Computed values

| formula | symmetry | system | theory | volume [A^3/atom] | lab value |
|---|---|---|---|---|---|
| hcp Co | P6₃/mmc | - | r2SCAN meta-GGA | 11 | volume 11.08 Å³/atom (diffraction) |
| Pd₃Ru₂PtSi₃ | Amm2 | biaxially strained by +2% in the (001) plane | MACE-MPA-0 (machine-learned potential) | 14 | - |
| FeSbO₄ | F222 | - | PET-OMat-S (machine-learned potential) | 13 | - |
| Sn₂Ge₃Si₃ | Cm | - | GGA-PBEsol | 24 | - |
| Cd₄HgSe₅ | I4̄m2 | biaxially strained by +3% in the (100) plane | Stillinger-Weber (force field) | 29 | - |
| CuNi3 | Pm-3m | - | GGA-PBEsol | 11 | - |
| HfZrCSe | R3m | biaxially strained by -1.2% in the (0001) plane | SevenNet-0 (machine-learned potential) | 16 | - |
| Cd3ZnSe4 | P21 | +1.5% uniaxial strain along [001] | Stillinger-Weber (force field) | 27 | - |
| Ga₃AlSb₄ | Pmm2 | +0.75% uniaxial deformation along [010] | PET-MAD-S 1.6+D3(BJ) (machine-learned potential) | 29 | - |
| Ta3C2Si | P63/mmc | -1.5% biaxial strain in the (0001) plane | PET-OMat-S (machine-learned potential) | 13 | - |
| InScNP | P3m1 | biaxially strained by +1.5% in the (0001) plane | PET-OMAD-S (machine-learned potential) | 19 | - |
| HgZnS₂ | P3m1 | at 1 gigapascals | PET-OMat-S (machine-learned potential) | 23 | - |
| Ti₂VMoSi₄ | Pmm2 | - | vdW-DF-cx | 14 | - |
| KF | Fm3̄m | - | PET-OMAD-S (machine-learned potential) | 19 | volume 19.11 Å³/atom (diffraction) |
| In₂Sc₄N₃Sb₃ | P3m1 | - | r²SCAN+rVV10 | 21 | - |
| Pb₄GeSn₃ | P2 | - | GGA-PBEsol | 36 | - |
| Mg₅AgAuZn₅ | Pm | biaxially strained by -0.5% in the (010) plane | PET-MAD-S 1.6 (machine-learned potential) | 18 | - |
| ZrCo₂ | Fd3̄m | - | rSCAN | 13 | volume 13.89 Å³/atom (diffraction) |
| MnCoPt₃Ni₃ | P4̄m2 | - | GGA-PBE | 13 | - |
| AlN | Fm3̄m | - | r2SCAN meta-GGA | 8 | AlN (P63mc): volume 10.43 Å³/atom (diffraction) |
| rhombohedral KNbO3 | R3m | -1% uniaxial strain along [0001] | GGA-PBE | 13 | unstrained KNbO3 (P4mm): volume 12.98 Å³/atom (diffraction) |
| wurtzite AlAs | - | biaxially strained by +3% in the (0001) plane | SCAN | 24 | unstrained AlAs (F-43m): volume 22.67 Å³/atom (diffraction) |
| AgAuS | Cmcm | - | DFT-LDA | 18 | - |
| Zn₃InGaO₆ | R3m | at 12 gigapascals | WC | 11 | - |